| Crystal | Symmetry | Case | lab value | Method | Remark | Result |
|---|---|---|---|---|---|---|
| Pb4S2SeTe | Cmmm, No. 65 | - | - | r²SCAN0 | - | computed band gap 1.28 eV |
| WN | P-6m2, No. 187 | fixed TaN cell | unstrained WN (phase not stated): Young's modulus 390 GPa (single crystal) | PET-OMat-S (machine-learned potential) | - | Voigt–Reuss–Hill shear modulus 95.50 GPa; Hill Young's modulus EH 256.7 GPa; elastic constant C11 445.0 GPa; elastic constant C12 128.5 GPa; elastic constant C13 214.5 GPa; elastic constant C33 485.9 GPa |
| B6N5P | Cm | +2% biaxial strain in the (010) plane, other dimensions held | - | PBEsol | - | computed Eg^dir 1.752 eV |
| MoWO6 | Imma, No. 74 | +5.4% shear deformation between [010] and [001] | - | r²SCAN | - | computed Eg^dir 0.481 eV |
| VS2 | - | isolated sheet, biaxial strain ε∥ = +2.4% | - | PBEsol | doubtful: the cells may be in different spin or electronic states, so their differences needn't come from the stated change | net magnetic moment μ 0.13 μB/atom |
| Al4InP3As2 | R3m, No. 160 | biaxial ε∥ = +2.4%, (0001) plane | - | PET-OMat-S (machine-learned potential) | - | strain energy 12.42 meV per atom; average in-plane stress (tensile positive) 3.491 GPa |
| MoSe2 | - | isolated sheet, fixed MoS2 cell | - | HSE06@PBE | - | computed Eg^dir 2.477 eV |
| B2 FeCo | - | - | bulk modulus 188 GPa (300 K) | LDA | - | K0 235 GPa |
| HfTi2CN2 | P3m1, No. 156 | biaxial ε∥ = +1.2%, (0001) plane | - | RPBE | - | DOS within ~0.2 eV of EF 0.373 states/eV per atom; strain energy 4.661 meV per atom; average in-plane stress (tensile positive) 5.874 GPa |
| Ru2CaPbO6 | I-42m, No. 121 | - | - | PBEsol | doubtful | cell volume per atom 11.6 Å^3/atom |
| AgScNb2O7 | I-4m2 | at 2.5 GPa | - | PW91 | - | cell volume per atom 14.1 Å^3/atom |
| PdBe | Pm-3m, No. 221 | fixed MnPd cell | - | PW91 | - | DOS within ~0.4 eV of EF 0.425 states/eV per atom |
| marcasite RuP2 | - | - | - | PET-MAD-S 1.6+D3(BJ) (machine-learned potential) | - | K0 148 GPa |
| MoSeTe | - | isolated sheet, biaxial strain ε∥ = -1.5% | - | PBEsol | doubtful | DOS within ~0.2 eV of EF 0.195 states/eV per atom |
| CdSnO2 | P4/nmm, No. 129 | - | - | HSE06@PBE | - | computed Eg^dir 1.887 eV |
| AuSbBiCl | P3m1, No. 156 | - | - | r²SCAN+rVV10 | - | computed band gap 0.00 eV |